Simulation summary

1. magnesium nitride chloride (R3̄m, #166): hybrid DFT (HSE06) formation energy from the elements -1.23 eV per atom
2. tantalum iron osmium antimonide Ta₃Fe₂OsSb₃ (Imm2, #44): DFT-PBE volume per atom 18.5 Å^3/atom
3. cubic cadmium monosulfide (F4̄3m, #216): G0W0@r2SCAN, before the exciton computed Eg (G0W0, no excitonic correction) 2.36 eV
4. cesium nickel cobalt oxide Cs₄Ni₂Co₂O₉ (P3̄m1, #164): DFT (r2SCAN) magnetization M 0.00 μ_B/atom
5. intermetallic SrPd₂Bi₂ (I4/mmm, #139): DFT (r2SCAN) volume per atom 26.2 Å^3/atom
6. intermetallic Cs₃MgInSn₃ (Pmn2₁, #31): DFT-PBE volumetric mass density 3.92 g/cc, formation energy with respect to competing phases 21 meV per atom, cohesive energy (E_coh) 2.19 eV per atom
7. iron vanadium oxide FeVO₃ (R3̄, #148): DFT (r2SCAN) maximum on-site magnetic moment 3.69 Bohr magnetons, volume magnetization μ0M 0.70 T, magnitude of the spin polarization at the Fermi level 100 % [measured: FeVO3 (phase not stated): saturation moment per atom 0.03 μB (4.2 K, at 11 kG, weak net moment, vibrating coil magnetometer)]
8. W₂VCAs (Cmcm, #63): DFT (r2SCAN) maximum on-site magnetic moment 0.88 Bohr magnetons, volume magnetization μ0M 0.00 T, magnitude of the spin polarization at the Fermi level 0.0 %, energy of the lowest non-ferromagnetic order relative to the ferromagnetic state -14 meV per magnetic atom
9. Ca2CuO3 (Immm): hybrid DFT (HSE06) maximum on-site magnetic moment 0.64 Bohr magnetons, volume magnetization μ0M 0.00 T [measured: ordered moment 0.09 μB (quasi one-dimensional corner-sharing Cu-O chain structure, single crystal, for Cu, zero-field muon spin relaxation)]
10. rubidium lanthanum europium fluoride RbLaEuF₆ (P6̄, #174): hybrid DFT (HSE06) Heyd–Scuseria–Ernzerhof (HSE06) energy gap Eg 3.24 eV
11. barium metaborate (Pnnm, #58): G0W0 with the Bethe-Salpeter equation (from r2SCAN) computed optical energy gap from BSE on top of G0W0 6.76 eV, G0W0-BSE energy of the first direct exciton 6.82 eV, computed excitonic binding energy entering the optical bandgap 1.09 eV [measured: BaB2O4 (β, R3c): band gap 6.2 eV]
12. barium manganese nickel phosphide BaMn₃NiP₃ (P4/nmm, #129): DFT (r2SCAN) maximum on-site magnetic moment 3.64 Bohr magnetons, volume magnetization μ0M 0.00 T, magnitude of the spin polarization at the Fermi level 0.0 %, energy of the lowest non-ferromagnetic order relative to the ferromagnetic state -378 meV per magnetic atom
13. Li5TlO4 (I-42m): r2SCANh magnetization M 0.00 μ_B/atom
14. barium strontium manganese oxide BaSr₂Mn₃O₉ (P4/mmm, #123): r2SCAN+U magnetization M 0.00 μ_B/atom
15. lithium manganese hydride Li₃MnH₆ (P2₁/c, #14): DFT (r2SCAN) volumetric mass density 1.76 g/cc, cohesive energy (E_coh) 2.46 eV per atom
16. rubidium sodium yttrium telluride RbNaY₂Te₄ (R3̄m, #166): hybrid DFT (HSE06) computed minimum direct band gap 3.00 eV